Calculated properties

HSE06+BSE run on AlN, (11-20)-plane biaxial strain: -0.8% finished: refractive index at 589 nm including excitonic effects = 2.203; vs experimental value: unstrained AlN (wurtzite, P63mc): refractive index 2.15 (300 K, infrared)
HSE06+BSE run on alpha-Ga₂O₃, (10-10)-plane biaxial strain: +1% finished: refractive index at 589 nm including excitonic effects = 2.050; vs experimental value: Ga2O3 (R-3c): refractive index 2.01 (film, 269 nm, at 633 nm, spectroscopic ellipsometry)
HSE06+BSE run on LiNbO3-type ZnSnO₃ finished: refractive index at 589 nm including excitonic effects = 2.124
HSE06+BSE run on InGaAl₂O₆ (R-3), uniaxial strain ∥ [0001]: +1%, transverse dimensions constant finished: refractive index at 589 nm including excitonic effects = 1.958
HSE06+BSE run on BaSrHf₂O₆ (R3), +2.25% [0001]/[11-20] shear strain finished: refractive index at 589 nm including excitonic effects = 2.029
HSE06+BSE run on BeS (P4₂/mnm), (001)-plane biaxial strain: +4.5% finished: refractive index at 589 nm including excitonic effects = 2.396
HSE06+BSE run on K₂Mg₂Si₂O₇ (P-31m), at p = 1.5 GPa finished: refractive index at 589 nm including excitonic effects = 1.751
HSE06+BSE run on MgTe (F-43m), ε_biax = +2.4% in the (001) plane, all other strains zero finished: refractive index at 589 nm including excitonic effects = 2.833
HSE06+BSE run on FrLaS₂ (P6₃/mmc), at the lattice parameters of FrLuS₂ finished: refractive index at 589 nm including excitonic effects = 2.558
G0W0+BSE run on ordered Ga₀.₂₅Al₀.₇₅N (P-4m2), (100)-plane biaxial strain: -1% finished: refractive index at 589 nm including excitonic effects = 2.228
HSE06+BSE run on BaMg3O4 (Cmmm) finished: refractive index at 589 nm including excitonic effects = 1.999
HSE06+BSE run on CsKLa₂O₄ (P-6m2) finished: refractive index at 589 nm including excitonic effects = 2.059
HSE06+BSE run on InScGe₂O₇ (C2) finished: refractive index at 589 nm including excitonic effects = 2.019
HSE06+BSE run on Sr₂CdI₆ (P-31m), at p = 3 GPa finished: refractive index at 589 nm including excitonic effects = 2.326
HSE06+BSE run on two-layer pseudowollastonite (CaSiO₃) (C2/c), under uniaxial strain of +2.4% in the [001] direction finished: refractive index at 589 nm including excitonic effects = 1.717; vs experimental value: unstrained CaSiO3 (pseudowollastonite, C2/c): refractive index 1.611 (at 589 nm)
HSE06+BSE run on Sr2ScO3H (I4mm), on the lattice of Sr2AlO3H finished: refractive index at 589 nm including excitonic effects = 2.133
G0W0+BSE run on BeZn₂Te₃ (P3m1), at p = 1 GPa finished: refractive index at 589 nm including excitonic effects = 3.062
HSE06+BSE run on BaSrCa₂I₈ (Immm) finished: refractive index at 589 nm including excitonic effects = 2.096
HSE06+BSE run on ordered Ge₀.₅Si₀.₅O₂ (Cmmm), (010)-plane biaxial strain: -0.8% finished: refractive index at 589 nm including excitonic effects = 1.921
HSE06+BSE run on ordered Mg₀.₅Zn₀.₅O (P-3m1) finished: refractive index at 589 nm including excitonic effects = 1.957
G0W0+BSE run on NaAg3HfSe4 (P-43m) finished: refractive index at 589 nm including excitonic effects = 2.539
HSE06+BSE run on SnGeO4 (I41md) finished: refractive index at 589 nm including excitonic effects = 2.015
HSE06+BSE run on CaBr₂ (Fm-3m) finished: refractive index at 589 nm including excitonic effects = 2.077
HSE06+BSE run on CaHfGeO5 (C2/c), +1% biaxial strain in the (001) plane finished: refractive index at 589 nm including excitonic effects = 1.975